Crystal & Space group & expt. & Method & Volume [Å³/atom] \\
\hline
CsSrCO3F & P-6m2 & - & SevenNet-l3i5 (machine-learned potential) & 18.2 \\
FeN & I4/mmm & FeN (F-43m): volume = 9.99 Å³/atom (diffraction) & MACE-MPA-0 (machine-learned potential) & 8.5 \\